| Compound | Space group | Case | Theory | Result | measured |
|---|---|---|---|---|---|
| Hf2TaRu | P4/mmm | Sc substituting for Hf, 1 in 16 | DFT (r2SCAN) | DOS within ~0.4 eV of E_F 0.795 states/eV per atom | - |
| Co5IrPd6 | Cm, No. 8 | distant dopant pair | DFT (r2SCAN) | DOS within ~0.4 eV of E_F 0.811 states/eV per atom; degree of spin polarisation around E_F -55.73 %; net magnetic moment of the simulation cell (spin only) 26.36 μ_B; largest local magnetic moment (spin contribution) 2.222 μ_B; pair binding energy (negative = bound) 0.224 eV | - |
| Rb2PdI6(111) surface | Fm-3m, No. 225 | 6.4 Å thick film | DFT (r2SCAN) | specific surface energy 0.08 J m⁻² | - |
| LiH4PCO3 | P2_1/c, No. 14 | - | HSE06+D3 | V/N 9.6 Å³/atom | volume 9.95 Å³/atom (85 K, diffraction) |